First-principles data

Lu2AsI2 (R-3m) by optB86b-vdW => volume per atom 29.5 A^3/atom
dysprosium ruthenium silicide (DyRu2Si2) (I4/mmm) by r2SCAN => volume per atom 16.5 A^3/atom; vs lab value: volume = 16.04 Å³/atom (diffraction)
Au3Ni/Re(0001) at +0.5% strain, 400 °C by our DFT code (PBE) => d-band centre (εd) -3.82 eV, lowest swap energy with the first subsurface layer 0.88 eV, E_ads,CO -1.35 eV, M–CO stretching frequency of atop CO 467 cm^-1, vibrational frequency of the C–O stretch of CO on the atop site 2027 cm^-1
InSbO4 (Cmmm) by r2SCAN+rVV10 => net magnetic moment μ 0.00 μB/atom
HfPSe (P4/nmm), (100) surface, another cut by r2SCAN => vacuum work function 4.58 eV
hcp cadmium metal(0001) slab (P63/mmc) by r2SCAN => surface energy γ 0.30 J m-2; vs lab value: Cd (phase not stated): mean surface energy = 0.67 J/m² (573 K)
indium oxide chloride(001) slab (Pmmn) by DD-RSH-CAM, with the vacuum from r2SCAN+rVV10 => DD-RSH-CAM ionization potential 9.88 eV, electron affinity (EA) from the DD-RSH-CAM hybrid functional 4.20 eV
BeSiP2 (I-42d) by r2SCAN+rVV10 => volume per atom 16.6 A^3/atom
aluminum-doped 4H-SiC with a doping concentration of 10^18.25 cm⁻³, annealed at 1200 °C after growth at 1300 °C, an anion share of 1 and a hydrogen pressure of 10^−1 bar by VASP (PBEsol with hybrid band edges) (remark: hydrogen from H2 or its compound with the anion, whichever gives it the lower chemical potential; in holes, at the solubility limit) => log10 of the doping limit in cm⁻³ 16.44
Pt-covered Ru(0001) strained by −1.5% at a temperature of 300 °C and a pressure of 3000 Pa by our DFT code (PBE) (remark: counted from water less hydrogen) => ΔE_O 1.93 eV
LiLuO2 (Pnma) by r2SCAN => enthalpy of formation -3.17 eV/atom
copper scandium sulfide (CuScS2) (P3m1) by HSE06 => calculated direct band gap 2.67 eV; vs lab value: smallest direct gap = 2.3 eV (optical absorption)
cesium palladium phosphide (CsPd2P2) (I4/mmm) by PBE => enthalpy of formation -0.48 eV/atom
D023-ZrGa3 by PBE => enthalpy of formation -0.49 eV/atom
TaOF3 (Cmcm) by HSE06 => calculated direct band gap 4.85 eV
KH4F5 (I41/a) by r2SCAN+rVV10 => theoretical density 1.93 g/cm^3, energy above the convex hull of competing phases -1 meV per atom, E_coh 3.50 eV/atom; vs lab value: density = 1.7 g/cm³ (scheelite type, single crystal, X-ray density, single-crystal X-ray diffraction)